First-principles data

Cl3I (P-1, no. 2) was studied in mTASK, where its theoretical smallest direct gap equals 2.925 eV. Within DFT-PBEsol, NaBaTiBiO6 (F-43m) (remark: doubtful: two programs disagree under PBEsol) is found to have a theoretical smallest direct gap of 0.931 eV. Within GW (G0W0@r2SCAN), Ti2N2S (Cmc21) is found to have a theoretical smallest direct gap of 2.762 eV. Within B3LYP, CdAlPS (R3m) is found to have a theoretical smallest direct gap of 3.007 eV. Within rev-vdW-DF2, P4SeO7 (P-1) is found to have a theoretical smallest direct gap of 3.344 eV. Ge2H6O2S (Cmcm) (-0.75% uniaxial strain along [010]) was studied in HSE06+D3, where its theoretical smallest direct gap equals 4.331 eV and its hole mass (harmonic mean over directions) equals 1.567 m_e. CsAuBr2 (P4/nmm) was studied in WC, where its theoretical smallest direct gap equals 0.916 eV. Within MS1, Al2Ga4InN7 (R3m, no. 160) is found to have a theoretical smallest direct gap of 1.162 eV. Li2HgGeS2Se2 (Fmm2) was studied in evGW0@r2SCAN, where its theoretical smallest direct gap equals 2.717 eV. When MgO2Zn (alloy, P63mc) is measured, the band gap is 4.5 eV (film). MgO2Zn (I-42d, no. 122) ((001) plane strained biaxially by +1.5%) was studied in evGW@r2SCAN, where its theoretical smallest direct gap equals 5.001 eV. Within DFT-r2SCAN, AsB4P2Sb (Pm, no. 6) (+3% [010]/[001] shear strain) is found to have a theoretical smallest direct gap of 0.786 eV. Within DFT-HSE06, Br4Rb2S (I4/mmm, no. 139) is found to have a theoretical smallest direct gap of 3.180 eV.